Simulation summary

Q: What does PET-MAD-S 1.6 (machine-learned potential) give for RuO2 (P42/mnm) (-1% uniaxial strain along [001])?
A: The mean atomic volume is 10.4 A^3/atom.
When unstrained RuO2 (P42/mnm) is measured, the volume is 10.46 Å³/atom (diffraction).